Computed values

crystal & space group & case & functional & remark & result & experiment \\
\hline
Co4 P1 Si3 Y2 & P4mm & ferromagnetic & PBEsol & - & lattice constant a 3.819 Å; c-axis lattice parameter 9.572 Å; crystallographic density Dx 6.288 g/cc; average nearest-neighbor distance ⟨dNN⟩ 2.379 Å & - \\
FeRu5Si4 & P4/mmm & - & r2SCAN & not the ground state & elastic stiffness constant C33 463.9 GPa; elastic stiffness constant C44 73.56 GPa; maximum atom-resolved spin moment 3.372 Bohr magnetons; Poisson's ratio (Voigt–Reuss–Hill average) 0.326; longitudinal sound velocity vl (polycrystalline) 6.765 km/s; vt (polycrystal) 3.436 km/s & - \\
Co1 Fe3 Ni4 Pt4 & Pmm2 & sheared by +1.8% between the [001] and [100] axes & PBEsol & - & average nearest-neighbor distance ⟨dNN⟩ 2.549 Å; shortest Pt–neighbor distance in the first coordination shell 2.532 Å; maximum first-shell Pt–neighbour separation r_max 2.667 Å & - \\
Cr1 Cu2 Se4 & C2 & - & LDA & - & magnetic moment per atom 0.0 μB/atom & - \\
Co1 Ga5 Sc1 & P4/mmm & - & PBEsol & - & ΔHf -0.5 eV per atom & - \\
Br6 Ca1 Pb1 Tl2 & Fm-3m & - & PBEsol & - & theoretical smallest valence-to-conduction band gap at the same k-point 2.915 eV & - \\
Bi4 La2 O9 & C2 & - & EV93 & - & CBM effective mass 1.54 m₀ & - \\
monoclinic Ba2BiTaO6 & - & +1.5% (010) biaxial strain & PBEsol & - & energy difference ΔE with respect to the unstrained lattice 4.766 meV/atom; mean biaxial stress (tension positive) 3.408 GPa & - \\
NbPt2Al5 & I4/mmm & - & HSE06 & - & atomic volume 15 Å^3/atom & - \\
Cr3 Ga1 Se8 Ti1 & R3m & 120° magnetically ordered state & PBEsol & - & maximum atom-resolved spin moment 2.673 Bohr magnetons; ΔE relative to the FM-initialised state 29.47 meV per Cr atom & - \\
Ga5 Ni1 Pd1 Sr1 & Imm2 & - & r2SCAN & doubtful: it includes the strain energy of another functional's geometry & ΔHf -0.5 eV per atom & - \\
Al1 In5 N6 & P3m1 & - & HSE06 & - & theoretical band gap Eg 0.9 eV & - \\
Bi2 S2 Te1 & Immm & - & PBEsol & - & theoretical smallest valence-to-conduction band gap at the same k-point 0.773 eV & - \\
KLiSn4Cl10 & I422 & at 4.5 GPa & SevenNet-l3i5 (machine-learned potential) & - & atomic volume 23 Å^3/atom & - \\
r-BN & R3m & at 6 GPa & r2SCAN+rVV10 & - & theoretical band gap Eg 4.4 eV & BN (3-layer polytype, R3m) at ambient pressure: optical gap = 5.95 eV (8 K, micro-photoluminescence) \\
Al1 Hf3 & Pm-3n & - & PET-MAD-S 1.6 (machine-learned potential) & without LO-TO splitting & highest Γ-point phonon frequency 232 cm-1 & - \\
Ti4MoIr3 & I4/mmm & - & PBEsol+SOC & - & DOS near EF (about ±0.2 eV) 0.545 states/eV per atom & - \\
V2Ir3Zn & P4/mmm & - & MACE-MPA-0 (machine-learned potential) & - & ΔHf -0.4 eV per atom & - \\
manganese hexafluorotitanate (MnTiF6) & R-3 & - & MACE-MPA-0 (machine-learned potential) & - & elastic stiffness constant C44 18.26 GPa; Poisson's ratio (Voigt–Reuss–Hill average) 0.265; longitudinal sound velocity vl (polycrystalline) 4.476 km/s; vt (polycrystal) 2.531 km/s; Debye temperature ΘD from the average sound velocity 330.9 K & - \\
CrPt7 & I4/mmm & - & MACE-MPA-0 (machine-learned potential) & - & ΔHf -0.1 eV per atom & - \\
Al2 Cu1 Ir2 Ni1 & P4mm & uniaxial [110] strain of -3.6% & PBEsol & - & DOS near EF (about ±0.4 eV) 0.562 states/eV per atom; energy difference ΔE with respect to the unstrained lattice 15.80 meV/atom; uniaxial stress σ (positive in tension) -10.62 GPa & - \\
As1 S1 U1 & P4/nmm & - & r2SCAN & doubtful & elastic stiffness constant C44 55.29 GPa; Poisson's ratio (Voigt–Reuss–Hill average) 0.234; longitudinal sound velocity vl (polycrystalline) 4.286 km/s; vt (polycrystal) 2.527 km/s; Debye temperature ΘD from the average sound velocity 300.5 K & - \\
Au3 Cu3 In5 Pd1 & P3m1 & - & LDA & - & DOS near EF (about ±0.4 eV) 0.351 states/eV per atom & - \\
Co2 Fe3 Ni7 & C2 & - & PBEsol & - & atomic volume 11 Å^3/atom & - \\
C1 Ge4 Sn7 & P3m1 & - & r2SCAN & - & atomic volume 28 Å^3/atom & - \\
S4 Se2 Sn2 Ta1 & P3m1 & - & rev-vdW-DF2 & - & atomic volume 23 Å^3/atom & - \\
Ga2 Mg1 S1 Se3 & P1 & - & r2SCAN & - & atomic volume 25 Å^3/atom & - \\
As1 Hg1 P1 & C2 & - & HSEsol & - & DOS near EF (about ±0.2 eV) 0.237 states/eV per atom & - \\
Bi1 Cs1 H1 In1 & P3m1 & +2% (0001) biaxial strain & r2SCAN & - & lowest photon energy hν with α ≥ 10 μm⁻¹ 1.471 eV; reflectance (589 nm) 32.01 %; n at 589 nm 3.356; extinction coefficient κ (λ = 589 nm) 0.877; n at 193 nm 0.817; extinction coefficient κ (λ = 193 nm) 1.670 & - \\
RbK5As2 & P3m1 & - & LDA & - & atomic volume 34 Å^3/atom & - \\
Y3Ni4Ge4 & Immm & - & HISS & - & theoretical band gap Eg 0.0 eV & - \\
ordered GaP0.25As0.25Sb0.5 & Amm2 & at a pressure of 1 GPa & sX-LDA & - & theoretical smallest valence-to-conduction band gap at the same k-point 0.400 eV; median photon energy of the optical transitions 3.870 eV & - \\